Simulation summary

cesium peroxide [Cmce], [010] axis strained uniaxially by +0.75% by DD-r2SCANH+SOC => calculated min. direct gap 4.814 eV
2H delafossite YCuO2 by evGW0@r2SCAN => calculated min. direct gap 3.907 eV
B-type scandium oxide, [001] axis strained uniaxially by +0.75% by HSE06 => calculated min. direct gap 5.514 eV [expt.: unstrained Sc2O3 (Ia-3): band gap 5.7 eV]
MgGeN2 [I-42d], -3.6% biaxial strain in the (110) plane by HSE06 => calculated min. direct gap 4.204 eV [expt.: MgGeN2 (Pna21): band gap 4.28 eV (film, optical transmittance)]
Zr3S4Se2 [P3m1] by GW (G0W0 from HSE06) => calculated min. direct gap 2.269 eV
Ga4PAs3 [R3m] by EV93 => calculated min. direct gap 1.233 eV [expt.: Ga4PAs3 (alloy, F-43m): band gap 1.72 eV (film, photoluminescence)]
scheelite lutetium niobate, biaxial ε_∥ = +1%, (001) plane by HSE06 => calculated min. direct gap 5.426 eV
SBr [Aea2], under 2 GPa pressure by HISS+SOC => calculated min. direct gap 3.648 eV
Cs2AuAs [Cmcm] by GW (G0W0 from HSE06) => calculated min. direct gap 1.947 eV
MgGeP2O8 [C2/m], [001] axis strained uniaxially by -1% by B3PW91 => calculated min. direct gap 5.848 eV
BaCaGa4O8 [Imm2], under 5 GPa pressure by r2SCAN+D3(BJ)-ATM => calculated min. direct gap 3.966 eV
FrYSe2 [R-3m] by HSE06 => calculated min. direct gap 3.011 eV
Au3VS2Te2 [Cmm2] by mBEEF => calculated min. direct gap 0.800 eV
zinc telluride [P6422] by evGW0@PBEsol => calculated min. direct gap 1.200 eV [expt.: ZnTe (F-43m): band gap 2.39 eV (2 K)]
4H-silicon carbide [P63mc], under 5 GPa pressure by PBEsol+D3(BJ) => calculated min. direct gap 3.346 eV [expt.: SiC (3C, F-43m) at ambient pressure: smallest direct gap 6.0 eV (298 K)]
InGa3Se4Te2 [Cm] by MGGAC => calculated min. direct gap 1.746 eV
SrMgTi2SnO8 [Cm] by SCAN0 => calculated min. direct gap 5.899 eV
Mg6CdO7 [Immm] by HSE12 => calculated min. direct gap 5.221 eV
magnesium silicide [Fm-3m] by vdW-DF-C09 => calculated min. direct gap 1.923 eV [expt.: smallest direct gap 2.17 eV (roughly, at 77 K, by reflectivity)]
Ag2HgBr2I2 [P1], +1.5% biaxial strain parallel to (010), zero out-of-plane strain by revM11 => calculated min. direct gap 6.707 eV
InGaAl2N4 [C2/m] by DD-RSH-CAM => calculated min. direct gap 3.885 eV
In3GaSe4 [R3m], [11-20] axis strained uniaxially by +0.8% by HSE06+D3(BJ) => calculated min. direct gap 1.044 eV, elastic strain energy 0.363 meV/atom, stress along the uniaxial loading direction (positive for tension) 0.530 GPa
B4PAsSb2 [Amm2], -1.5% biaxial strain in the (010) plane by WC => calculated min. direct gap 0.506 eV
K2ThSnS4 [P2/m], in the unit cell of Tl2ThSnS4 by HSE06 => calculated min. direct gap 2.183 eV
HfZr2GeO8 [Cmm2] by evGW0@r2SCAN => calculated min. direct gap 4.373 eV
TlRbBi2S4 [C2] by PBEsol => calculated min. direct gap 0.636 eV
Cs2KIrH6 [Fm-3m] by r2SCAN+rVV10 => calculated min. direct gap 3.185 eV
niobium pentoxide [Pmmn] by HSE06+D3(BJ) => calculated min. direct gap 4.617 eV [expt.: Nb2O5 (orthorhombic, Pbam): band gap 3.5 eV]
cesium hexafluoroaurate [R-3] by HSE06 => calculated min. direct gap 4.592 eV
SrCa2O3 [P-3m1], under 12 GPa pressure by v2-sregTM => calculated min. direct gap 3.588 eV
c-boron nitride, [001] axis strained uniaxially by -1% by ωB97X => calculated min. direct gap 15.76 eV [expt.: BN (hexagonal (layered), P63/mmc): smallest direct gap 6.42 eV (film, 300 K, photocurrent excitation spectroscopy)]
Sn2SiS2Se4 [P3m1], under 1 GPa pressure by HSE06+D3 => calculated min. direct gap 1.429 eV